- AgAlMo₂O₈ (space group P2), -1.5% (001) biaxial strain: GGA-PBE average volume per atom 11.3 Å³ per atom
- CdS₂Zn (space group P3m1): GGA-PBEsol calculated band gap Eg 1.31 eV
- β-HgS (space group F-43m): B3LYP calculated band gap Eg 0.54 eV; vs experiment: HgS (F-43m): optical gap 0.54 eV (film, absorption edge from transmission and reflection)
- NbSi₄Ti₂Zr (space group Pmm2), external pressure of 2.5 GPa: GGA-PBEsol length of lattice vector a 3.624 angstrom, unit-cell parameter b 7.570 angstrom, cell parameter along the c axis 4.395 angstrom, D_calc 5.401 g/cm3, mean NN distance 2.604 angstrom, shortest Nb–neighbor distance in the first coordination shell 2.587 angstrom